Calculated properties

MgB2 (space group Cmmm, #65) by PBE → volume per atom 9.6 A^3/atom; vs expt.: MgB2 (P6/mmm): volume 9.68 Å³/atom (diffraction)
Be4La2YScO10 (space group P1, #1) by PBEsol → volume per atom 10.7 A^3/atom
MnSO4 (space group Cmcm, #63) by r2SCAN → volume per atom 12.0 A^3/atom; vs expt.: volume 12.09 Å³/atom (diffraction)
FeRhGe (space group P-62m, #189) by SevenNet-l3i5 (machine-learned potential) → volume per atom 14.5 A^3/atom
BaSrIrO4 (space group I4mm, #107) by MACE-MPA-0 (machine-learned potential) → volume per atom 15.1 A^3/atom
NbMoB4 (space group P6/mmm, #191) by PBEsol → volume per atom 8.8 A^3/atom
Ba3CaZr4O12 (space group P-42m, #111) by rigid-ion Morse (force field) → volume per atom 14.6 A^3/atom
MgSnGe2O4 (space group Amm2, #38) by rVV10 → volume per atom 16.6 A^3/atom
In3Al2As4Sb (space group P1, #1) by PBEsol → volume per atom 27.2 A^3/atom
BiPd (space group P63/mmc) by PBEsol → volume per atom 22.1 A^3/atom; vs expt.: volume 22.04 Å³/atom (diffraction)
ordered In0.75Ga0.25Te (space group I422, #97) by r2SCAN → volume per atom 32.2 A^3/atom
GaAl5As2P4 (space group Cm, #8) by GFN1-xTB (tight binding) → volume per atom 17.4 A^3/atom